DFT results

According to GGA-PBEsol, Al2Ag2STe3 (P1) has a V/N of 27.2 Å^3/atom.
According to r²SCAN, hafnium niobium boride (Hf2Nb2B3) (C2/m) ((001) in-plane biaxial strain of +1%) has a first-shell B bond distance (max.) of 2.446 angstrom and a strain perpendicular to the (001) plane of -0.712 %.
According to GGA-PBEsol, MnCoCd2 intermetallic (P4/mmm) has a lowest zone-center optical phonon frequency (negative if imaginary) of 105.0 cm⁻¹.
According to LDA+U, cubic FeBaO3 (under uniaxial strain of +2.4% in the [001] direction) has a net magnetization of 0.83 μB per atom. Experiment gives unstrained FeBaO3 (cubic perovskite, Pm-3m) a saturation moment per atom of 0.7 μB (powder, in a saturating field, magnetisation).
According to GGA-PBEsol, Ag6InSn intermetallic (P-6m2) has an E_form of -0.06 eV per atom.
At the r²SCAN level, a two-dimensional (2D) nanosheet of chromium sulfide (CrS2) (remark: not the ground state; without LO-TO splitting) shows an ω_max(Γ) of 313 cm⁻¹.
According to r²SCAN, chromium ruthenium phosphide (CrRuP) (Pnma) ((001) in-plane biaxial strain of +1.6%) has a first-shell Cr bond distance (max.) of 3.314 angstrom and a strain perpendicular to the (001) plane of -0.956 %.
According to GGA-PBEsol, 2H-AlCuO2 ((10-10) in-plane biaxial strain of +0.5%) has a ΔE vs. the undeformed cell of 0.549 meV atom⁻¹ and a mean in-plane stress σ∥ (positive = tensile) of 2.368 GPa.
According to SCAN, Sn6S2PoTe3 (C2/m) (under uniaxial strain of +2.25% in the [010] direction) has a theoretical band gap of 0.00 eV.
According to r²SCAN, Ti3Rh6Fe2Co intermetallic (C2/m) has a N(E) within ~0.4 eV of EF of 0.560 states/eV per atom, a spin polarization near EF of -61.56 % and a highest spin moment of any atom of 3.367 Bohr magnetons.
At the AM05 level, zirconium titanium selenide (Zr3TiSe8) (Cmmm) (under uniaxial strain of +3% in the [010] direction) shows a theoretical band gap of 0.00 eV.
According to r²SCAN, Ge2N2O (Cmc21) has an average electron effective mass of 0.32 m_e.
At the HSE level, Sc2GaAl3 (R-3m) shows a V/N of 17.8 Å^3/atom.
According to MGGAC, GeF4 (C2/c) has a theoretical min. direct gap of 7.017 eV.
According to r²SCAN, indium nitride (In2N) (P63mc) has a V/N of 17.3 Å^3/atom.
At the HSE level, TiFePt2 intermetallic (I4/mmm) shows a V/N of 14.6 Å^3/atom.
At the GFN1-xTB (tight binding) level, Ge4SiC5 (Cm) (+1% uniaxial strain along [010]) shows a N(E) within ~0.2 eV of EF of 0.115 states/eV per atom.
According to HSE06+D3, Ag4SF2 (I4/mmm) has a V/N of 19.6 Å^3/atom.
According to HSE, Hf4CO (Imma) has a theoretical band gap of 0.00 eV.
According to WC, hafnium niobium nitride (Hf3NbN) (Pm-3m) has a N(E) within ~0.2 eV of EF of 0.551 states/eV per atom, a Hill-averaged shear modulus GH of 94.17 GPa, a Young's modulus (Voigt–Reuss–Hill average) of 239.9 GPa, an elastic stiffness coefficient c11 of 280.5 GPa, an elastic stiffness coefficient c12 of 124.6 GPa and an elastic stiffness coefficient c44 of 106.8 GPa.
At the MEAM (force field) level, body-centered cubic Rh shows a V/N of 14.4 Å^3/atom. In experiments on Rh (Fm-3m), the volume is 13.75 Å³/atom (diffraction).
At the r²SCAN+rVV10 level, GeFBr (P21/m) shows a directionally averaged hole effective mass (harmonic mean) of 0.747 m_e.
At the r²SCAN+D3(BJ) level, As2Se5 (C2/m) (remark: doubtful: it includes the strain energy of another functional's geometry) shows an E_form of -0.03 eV per atom.
According to GGA-PBEsol, Mn3CoAl4 intermetallic (P4/mmm) has an E_form of -0.34 eV per atom.